First-principles data

DFT (r2SCAN) run on CaAu2Si [Cmcm] finished: distance between the nearest gold and silicon atoms = 2.50 angstrom, distance between the nearest calcium and silicon atoms = 2.97 angstrom
DFT (r2SCAN) run on HfK2O8P2 [P-3] finished: elastic stiffness constant C11 = 82.8 GPa, elastic stiffness constant C12 = 3.1 GPa, elastic stiffness constant C13 = 36.1 GPa, elastic stiffness constant C33 = 97.7 GPa, elastic stiffness constant C44 = 18.8 GPa, elastic stiffness constant C14 = 5.7 GPa
DFT (r2SCAN) run on LaPaS3 [Pnma] finished: electric field gradient V_zz at La = -9.25 ×10²¹ V/m², η_Q(La) = 0.50, size of the La NMR quadrupolar coupling C_Q = 46.1 MHz, highest NQR transition frequency for La = 9.61 MHz
DFT (r2SCAN) run on NbO6RaSrY [C2/c] finished: electric field gradient V_zz at Ra = 4.57 ×10²¹ V/m², η_Q(Ra) = 0.31, electric field gradient V_zz at Sr = -5.24 ×10²¹ V/m², η_Q(Sr) = 0.42, size of the Sr NMR quadrupolar coupling C_Q = 38.6 MHz, highest NQR transition frequency for Sr = 6.35 MHz
DFT (r2SCAN) run on NbPtGe [Pnma] finished: average net Bader charge per Nb atom = 1.20 e, average net Bader charge per Pt atom = -1.10 e, average net Bader charge per Ge atom = -0.10 e
DFT (r2SCAN) run on BLaO6W [P21] finished: bulk modulus = 113 GPa
DFT (r2SCAN) run on GaPd2Sc2 [Immm] finished: electric field gradient V_zz at Sc = 1.63 ×10²¹ V/m², η_Q(Sc) = 0.66, size of the Sc NMR quadrupolar coupling C_Q = 8.68 MHz, highest NQR transition frequency for Sc = 1.78 MHz, electric field gradient V_zz at Pd = 15.6 ×10²¹ V/m², η_Q(Pd) = 0.16
DFT (r2SCAN) run on CoPt2Ti [P4/mmm] finished: size of the Co NMR quadrupolar coupling C_Q = 18.6 MHz, highest NQR transition frequency for Co = 3.99 MHz
r2SCAN+rVV10 run on C4H12O14P2Zn [P-1] finished: electron band mass = 3.10 m_e
hybrid DFT (HSE06) run on Ca2N2I [C2/c] finished: maximum absolute local magnetic moment on N (atomic-sphere integration) = 0.15 μ_B
r2SCAN+rVV10 run on C10H8Br2Fe [P21] finished: atomic volume = 11.2 Å3/atom [experiment: volume 11.53 Å³/atom (100 K, diffraction)]
DFT (r2SCAN) run on GaMg2Ru2 [P4/mbm] finished: density of states at the Fermi energy = 0.56 per eV per atom
r2SCAN+rVV10 run on Ta2CTe2 [R-3m] finished: electric field gradient V_zz at Ta = -4.31 ×10²¹ V/m², η_Q(Ta) = 0.00, size of the Ta NMR quadrupolar coupling C_Q = 330 MHz, highest NQR transition frequency for Ta = 70.8 MHz, electric field gradient V_zz at C = -0.04 ×10²¹ V/m², electric field gradient V_zz at Te = -14.8 ×10²¹ V/m²
r2SCAN+rVV10 run on La6BiAs5 [C2/m] finished: occupied Bi 6p band center relative to the Fermi level = -1.39 eV, As 4s orbital occupancy per atom = 1.6, occupied As 4s band center relative to the Fermi level = -9.64 eV, As 4p orbital occupancy per atom = 3.9, occupied As 4p band center relative to the Fermi level = -1.70 eV
DFT (r2SCAN) run on Ag5InMg2 [Pbam] finished: Im ε_inter at ħω = 3 eV = 5.5, Im ε_inter at ħω = 5 eV = 2.7
DFT (r2SCAN) run on Ir2ScTa [Pm] finished: ⟨V_Bader⟩(Sc) = 9.4 Å^3, ⟨V_Bader⟩(Ta) = 13.3 Å^3, ⟨V_Bader⟩(Ir) = 21.5 Å^3